| Formula | Space group | Functional | Volume [Å³/atom] | lab value |
|---|---|---|---|---|
| SrMgAu2Ga2 | P-3m1 | PET-OMat-S (machine-learned potential) | 22 | - |
| intermetallic MoNi<sub>4</sub> | C2/m, monoclinic | PET-OMat-S (machine-learned potential) | 12 | MoNi4 (I4/m): volume = 11.66 Å³/atom (diffraction) |
| ordered BaHf<sub>0.5</sub>Zr<sub>0.25</sub>Ti<sub>0.25</sub>S<sub>3</sub> | I4mm, tetragonal | TM | 24 | - |
| MnNiSn | P63/mmc | r²SCAN | 15 | - |